DFT results

tetragonal ZrPdCuIn (space group P4$_2$/mmc, No. 131) by r²SCAN => volume per atom 17.2 Å³ per atom
monoclinic Ta$_2$Se$_3$ (space group P2$_1$/m, No. 11), -1.5% equibiaxial strain in (001) by HSE => calculated energy gap 0.00 eV
γ-zirconium monohydride (space group P4$_2$/mmc, No. 131) by GGA-PBEsol (remark: without LO-TO splitting) => maximum zone-center phonon frequency (no LO-TO splitting) 1348 cm^-1
tetragonal CoAg$_2$ (space group I4/mmm, No. 139) by WC (remark: doubtful: it includes the strain energy of another functional's geometry) => heat of formation 0.36 eV atom⁻¹
kaliochalcite (KH$_3$Cu$_2$S$_2$O$_{10}$) by PBEsol+SOC => total magnetic moment per atom 0.11 μ_B/atom
cubic C$_4$H$_{12}$Br$_4$FeP (space group F-43m, No. 216), +2% equibiaxial strain in (001) by HSE06+D3 => volume per atom 16.2 Å³ per atom
tetragonal La$_2$Rh$_4$IrAs$_3$ (space group P-4m2, No. 115) by PBEsol+DMFT => calculated energy gap 0.00 eV
As2SeSBr2 (space group Pm) by rev-vdW-DF2 => conduction-band effective mass 0.26 m_e
orthorhombic BaIrIn$_2$ (space group Cmcm, No. 63) by r²SCAN => volume per atom 26.3 Å³ per atom; vs experiment: volume 25.71 Å³/atom (diffraction)
cubic Lu$_4$AsP$_3$ (space group Pm-3m, No. 221) by GGA-PBEsol => bulk modulus B 92 GPa
hexagonal titanium disulphide (space group P6$_3$mc, No. 186) by LDA => C44 11.07 GPa, Hill-averaged Poisson ratio 0.257
trigonal Cd$_5$HgS$_3$Se$_3$ (space group P3m1, No. 156) by r²SCAN => length of lattice vector a 4.260 Å, c-axis lattice parameter 20.84 Å, volumetric mass density 5.557 g cm⁻³, mean nearest-neighbour (NN) spacing 2.580 Å
triclinic C$_6$H$_{16}$B$_2$Cl$_4$N$_2$ (space group P-1, No. 2), +3% equibiaxial strain in (001) by HSE06+D3 => length of lattice vector a 6.603 Å, lattice parameter b 7.148 Å, c-axis lattice parameter 7.723 Å, volumetric mass density 1.489 g cm⁻³, mean nearest-neighbour (NN) spacing 1.248 Å, shortest C–X distance (X in the first shell) 1.084 Å
AlB2-type HfB2 (space group P6/mmm) by r²SCAN => R(589 nm) 52.36 %, refractive index at 589 nm 3.575
V5MoFe4 (space group P4/mmm) by r²SCAN (remark: doubtful; without LO-TO splitting) => maximum zone-center phonon frequency (no LO-TO splitting) 302 cm^-1
RbKC2 (space group Pmmn) by PET-OMAD-S (machine-learned potential) => volume per atom 25.4 Å³ per atom
Ti6RuGa2 (space group P-62m) by MACE-MPA-0 (machine-learned potential) => heat of formation -0.38 eV atom⁻¹
tetragonal Ti$_5$Fe$_4$Ir (space group P4/mmm, No. 123) by GGA-PBEsol (remark: without LO-TO splitting) => maximum zone-center phonon frequency (no LO-TO splitting) 370 cm^-1
ZrSnSe2S2 (space group P-4), +0.8% biaxial strain in the (110) plane by r²SCAN => elastic strain energy 0.264 meV/atom, mean in-plane stress σ$_∥$ (positive = tensile) 0.209 GPa
tetragonal Pd$_5$Cu$_4$ (space group I4/mmm, No. 139), -2% equibiaxial strain in (100) by r²SCAN => volume per atom 13.3 Å³ per atom
rhombohedral BiVCl$_6$ (space group R-3, No. 148), +2% strain along the [0001] axis, no transverse cell relaxation by GGA-PBEsol => total magnetic moment per atom 0.25 μ_B/atom
Na2Pd3O4 (space group Immm) by GGA-PBEsol => heat of formation -0.87 eV atom⁻¹
AlPd3 (space group Pm-3m), on the lattice of CrPd3 by HSE => calculated energy gap 0.00 eV
orthorhombic AgAu$_2$Pb (space group Cmc2$_1$, No. 36), in the unit cell of AgAu$_2$Sn by r²SCAN (remark: doubtful) => DOS within ~0.2 eV of E$_F$ 0.363 states/eV per atom